DFT results

| crystal | space group | case | theory | remark | result | lab value |
|---|---|---|---|---|---|---|
| 2H-GeC | - | at 4.5 GPa | r²SCAN+D3(BJ) | - | volume 11.6 Å³/atom | - |
| ordered AlAs0.5Sb0.5 | P-4m2 | +2% biaxial strain in the (001) plane, other dimensions held | PBE | - | energy relative to the unstrained cell 8.148 meV/atom; mean in-plane stress, positive in tension 2.374 GPa | - |
| ordered Mo0.75W0.25S2 | Pmm2 | +1.6% biaxial strain in the (010) plane, other dimensions held | GFN1-xTB (tight binding) | doubtful: it relaxed to a cell whose proportions differ from the given one's by over 8% | hole mass (harmonic mean over directions) 0.910 m_e; energy relative to the unstrained cell 5.583 meV/atom; mean in-plane stress, positive in tension 3.076 GPa | - |
| Li2Mg3As2Te | P4/mmm | - | PET-OMAD-S (machine-learned potential) | - | bulk modulus 48 GPa | - |
| ordered BiSbSe1.5Te1.5 | Cm | - | PBE+D3(BJ) | - | lattice constant a 19.66 Å; lattice constant b 4.206 Å; lattice constant c 7.283 Å; density 7.121 g/cm³; mean distance to the nearest neighbour 2.922 Å; β of the conventional cell 97.14 ° | - |
| MnFe2Pt4Ni5 | Pmm2 | - | r²SCAN | doubtful: it includes the strain energy of another functional's geometry | formation energy -0.27 eV/atom | - |
| MoS2 | - | ultrathin sheet, +1% uniaxial strain along a shortest lattice vector | r²SCAN | - | calculated smallest direct gap 1.744 eV | - |
| AuCrO2 | R-3m | - | rSCAN | not the ground state | calculated band gap 1.20 eV | - |
| TiVO4 | Cmmm | -0.75% biaxial strain in the (100) plane | PBE | - | calculated band gap 0.00 eV | - |
| ReFe2Si7 | Cmcm | - | PBE | - | calculated gap between filled and empty bands at the mesh's k-points, which can be wider than the band gap (0 if under 0.1 eV) 0.00 eV | - |
| 6H-SiC | - | +1% uniaxial strain along [11-20] | WC | - | hole mass (harmonic mean over directions) 0.637 m_e | SiC (6H, P63mc): hole mass 1 m_e (p-type, Hall measurements) |
| KLuHf2Se6 | Amm2 | - | PBE | doubtful: the gap is so narrow that the bands may be inverted | electron effective mass 0.56 m_e | - |
| ordered GaP0.875As0.125 | R3 | - | MACE-MPA-0 (machine-learned potential) | - | volume 19.8 Å³/atom | - |
| NbH | I4/mmm | - | r²SCAN | - | volume 10.1 Å³/atom | - |
| YScIn2N4 | Fmmm | +3% uniaxial strain along [010] | PET-OMat-S (machine-learned potential) | - | energy relative to the unstrained cell 6.172 meV/atom; uniaxial stress, positive in tension 4.840 GPa | - |
| FeTaSe2Te2 | P-6m2 | - | HSE03 | - | largest spin moment on one atom 2.821 μB | - |
| anatase-type ZrO2 | I4_1/amd | -1% biaxial strain in the (110) plane | PET-MAD-S 1.6+D3(BJ) (machine-learned potential) | - | volume 14.2 Å³/atom | unstrained ZrO2 (P21/c): volume 11.88 Å³/atom (diffraction) |
| NbW6 | Fmmm | +1% uniaxial strain along [001], other dimensions held | GFN1-xTB (tight binding) | - | energy relative to the unstrained cell 2.677 meV/atom; uniaxial stress, positive in tension 4.774 GPa | - |
| Bi2Se2Te | - | ultrathin sheet, -1% biaxial strain in its plane | LDA | - | lowest optical phonon at the zone centre (negative if imaginary) 44.06 cm⁻¹ | - |
| MnCl2 | P-3m1 | - | r²SCAN+rVV10 | not the ground state | calculated band gap 2.87 eV | - |
| olivine Mg2SiO4 | - | -0.8% uniaxial strain along [100] | r²SCAN | - | volume 10.2 Å³/atom | unstrained Mg2SiO4 (Pnma): volume 10.34 Å³/atom (diffraction) |
| GaVO4 | Cmmm | - | PW91 | - | electron effective mass 0.70 m_e | - |
| thiospinel CoNi2S4 | - | +2% biaxial strain in the (100) plane, other dimensions held | PBE | - | mean distance to the nearest neighbour 2.211 Å; shortest distance from Co to its first shell of neighbours 2.167 Å; longest distance from Co to its first shell of neighbours 2.173 Å | - |
| B6O | R-3m | +0.8% uniaxial strain along [1-100] | PBEsol | - | lowest optical phonon at the zone centre (negative if imaginary) 370.1 cm⁻¹; mean electronic relative permittivity 5.829; long-wavelength refractive index (mean over directions) 2.414 | - |